optPBE-vdW predicts that monoclinic GeSi3 (space group P2/m) has a volume of 21.3 Å³ per atom. optPBE-vdW predicts that orthorhombic IrNiCu2 (space group Pmm2) has an energy of formation of 0.08 eV per atom. r2SCAN+D3(BJ)-ATM gives tetragonal Li2O (space group P42/mnm) (ε_biax = -3.6% in the (110) plane, all other strains zero) an energy relative to the unstrained cell of 18.20 meV/atom and a mean in-plane stress, positive in tension of -9.626 GPa. Measurements on SnSe (Pnma) find a longitudinal speed of sound of 2730 m/s (ultrasonic pulse echo), a transverse speed of sound of 1250 m/s, or 1.25 km/s (ultrasonic pulse echo) and a Debye temperature of 189 K (polycrystal, calorimetric, T^3 term of the low-temperature heat capacity). DFT-r2SCAN gives rocksalt SnSe (space group Fm-3m) a longitudinal speed of sound in a polycrystal of 3.995 km/s, a transverse speed of sound in a polycrystal of 2.264 km/s and an elastic Debye temperature of 249.5 K. SevenNet-0 (machine-learned potential) gives tetragonal Zr2CuH2 (space group I4/mmm) (remark: without LO-TO splitting) a top optical phonon of 1011 cm⁻¹. DFT-PBEsol gives rhombohedral Ni5Pb (space group R32) an elastic constant C13 of 125.8 GPa, an elastic constant C33 of 297.4 GPa, an elastic constant C44 of 48.79 GPa, a largest spin moment on one atom of 0.159 μB, a Poisson's ratio (Hill average) of 0.358 and a longitudinal speed of sound in a polycrystal of 4.812 km/s. DFT-PBEsol gives MgCd2WO6 (space group R3) (at 2.5 GPa) a lowest optical phonon at the zone centre (negative if imaginary) of 29.39 cm⁻¹, a mean electronic relative permittivity of 5.559, a long-wavelength refractive index (mean over directions) of 2.358 and a birefringence (extraordinary less ordinary index) of -0.030. MACE-MPA-0 (machine-learned potential) gives tetragonal AgCuAl4 (space group P4/mmm) an energy of formation of -0.09 eV per atom. DFT-PBEsol gives tetragonal Sc2Zr2FeRuCo2 (space group I4mm) (ε_biax = -1.2% in the (001) plane) a density of states within about 0.2 eV of the Fermi level of 0.443 states/eV per atom, an energy relative to the unstrained cell of 4.574 meV/atom and a mean in-plane stress, positive in tension of -3.973 GPa. LAK predicts that orthorhombic TiRu2IrAl2 (space group Cmmm) has a density of states within about 0.2 eV of the Fermi level of 0.316 states/eV per atom. WC predicts that VRuFe4 (space group F-43m) (remark: doubtful) has a net moment of 1.24 μB per atom. DFT-r2SCAN gives tetragonal ZrZnPb2 (space group P4/mmm) (pressurized to 1.5 GPa) a density of states within about 0.2 eV of the Fermi level of 0.599 states/eV per atom.